BaSbTe3 (P212121): calculated and measured properties

Volume. Calculations give 34.62 Å³/atom with HSEsol, 35.54 Å³/atom with r²SCAN+rVV10, 36.86 Å³/atom with DFT (r2SCAN) and 36.73 Å³/atom with hybrid DFT (HSE06). Experiment gives 35.51 Å³/atom (diffraction).